compound; space group; expt.; method; average volume per atom [Å³ per atom]
NaLiTaNbS6; R3; -; PET-OMat-S (machine-learned potential); 21.7
rock-salt magnesium selenide; -; -; DFT (LDA); 19.6
delafossite PdCoO2; -; -; DFT (LDA); 9.8
TiRuRhAl; P4mm; -; DFT-r2SCAN; 13.9
Zr4Co4Bi3Sb; P-43m; -; DFT-PBEsol; 19.0
HfTa2Nb2C5; Imm2; -; PET-MAD-S 1.6 (machine-learned potential); 11.4
Cu3Ni; Pm-3m; -; DFT-PBEsol; 11.0
costibite (cobalt sulfoantimonide); -; volume 17.15 Å³/atom (diffraction); MACE-MPA-0 (machine-learned potential); 17.1
InGaO3; R32; InGaO3 (P63/mmc): volume 11.42 Å³/atom (diffraction); DFT-PBEsol; 11.2
MgO (magnesium monoxide); F-43m; MgO (Fm-3m): volume 9.34 Å³/atom (diffraction); PET-OMat-S (machine-learned potential); 12.3
Al4PAs2Sb; R3m; -; SevenNet-0 (machine-learned potential); 24.2
thortveitite (scandium pyrosilicate); C2/m; volume 11.47 Å³/atom (diffraction); DFT-PBEsol; 11.5
InPb3Al8; P-3m1; -; DFT-PBE; 22.3
Ga5AlP6; Cm; -; PET-MAD-S 1.6 (machine-learned potential); 20.3
CsK2ScV2O8; P-3m1; -; CHGNet 0.3.0 (machine-learned potential); 17.0
TlCl (thallous chloride); Fm-3m; TlCl (Pm-3m): volume 29.68 Å³/atom (diffraction); PET-OMAD-S (machine-learned potential); 31.7
Hf2GeSiO8; I-4m2; -; SevenNet-l3i5 (machine-learned potential); 11.4
IrMn; P4/mmm; volume 13.53 Å³/atom (diffraction); PET-OMat-S (machine-learned potential); 13.3
thortveitite-type cadmium pyrovanadate; -; Cd2V2O7 (P-1): volume 12.79 Å³/atom (296 K, diffraction); DFT-r2SCAN; 14.1
Y3NbO7; Cmcm; -; DFT (LDA); 12.3
Sn2GeSeTe2; P21/m; -; DFT-PBE; 29.5
Ru3HgC; R-3m; -; SevenNet-0 (machine-learned potential); 13.9
Ge2Sc3SbSe4Te4; C222; -; PET-OMat-S (machine-learned potential); 27.7
PtSeTe; P3m1; -; PET-OMat-S (machine-learned potential); 23.6
Hf2TiZrS8; P2/m; -; MACE-MPA-0+D3(BJ) (machine-learned potential); 21.0
CdAg; R-3m; CdAg (Pm-3m): volume 18.46 Å³/atom (diffraction); DFT-PBE; 19.4
ordered Zn0.5Hg0.5Te; R3m; -; PET-OMAD-S+D3(BJ) (machine-learned potential); 30.0
InGaSc4N6; Cm; -; DFT-PBEsol; 13.1
K2Na2Pb2P3N; Fmm2; -; DFT-PBE; 29.5
SiGe3N4O2; P1; -; DFT-PBEsol; 13.3
In2GaAs3; P3m1; -; DFT-PBEsol; 26.4
KYO2; R-3m; -; DFT-PBEsol; 15.7